Computed values

According to r2SCAN+SOC, CaCuSb (space group P6_3/mmc) has a volume of 23 Å^3/atom. As measured, it has a volume of 23.29 Å³/atom (diffraction).

According to PBEsol+SOC, the (001) surface of CeSbTe (space group P4/nmm) (9.0 Å film) has a workfunction of 4.5 eV.

At the r²SCAN level, In_Si in A15 Nb3Si (space group Pm-3n) (on 1 of 16 sublattice sites) shows an electronic DOS in a window of about ±0.4 eV centered on the Fermi energy of 1.003 states/eV per atom.

According to GGA-PBEsol, the (010) surface of Sc7Co2S2 (space group Imm2) (6.8 Å film) has a surface energy per unit area of 2.0 J m⁻².

At the optB88-vdW level, SrAu2AgZn2 (space group P-3m1) shows a heat of formation of -0.5 eV per atom.

According to LDA, Cd_Ti in Ti3Pt (space group Pm-3n) (16.7% Cd doping) has an electronic DOS in a window of about ±0.4 eV centered on the Fermi energy of 1.078 states/eV per atom.

According to HSE06, neutral Vac_Zr in ZrNH (space group F-43m) (supercell of 48 atoms) has a calculated width of the largest electronic gap close to EF of 2.251 eV and a calculated HOMO-LUMO gap of 0.000 eV.

At the LDA level, the (010) surface of AuAg4Al (space group Cmmm) (12.5 Å film) (remark: doubtful: it includes the strain energy of another functional's geometry) shows a surface energy per unit area of 1.3 J m⁻².

At the GGA-PBEsol level, the (101) surface of Sr3Ti2O6 (space group I4/mmm) (11.5 Å film) shows a surface energy per unit area of 1.0 J m⁻².

At the HSE06 level, alpha-stannous fluoride (space group C2/c) shows a length of lattice vector a of 13.58 angstrom, a unit-cell parameter b of 5.172 angstrom, a cell parameter along the c axis of 14.07 angstrom and a ∠(a, c) of the conventional cell of 110.0 degrees. As measured, SnF2 (C2/c) has a = 13.353, b = 4.907, c = 13.786 Å (diffraction, on the paper's own axes).

At the PET-OMAD-S (machine-learned potential) level, Si_Ga in Au2Ga2Sn (space group P6_3/mmc) (on 1 of 12 sublattice sites) shows a ΔE_sub of 0.5 eV.

At the r²SCAN level, Mn_Ti in L12 TiPd3 (on 1 of 8 sublattice sites) shows a ΔE_sub of 0.4 eV.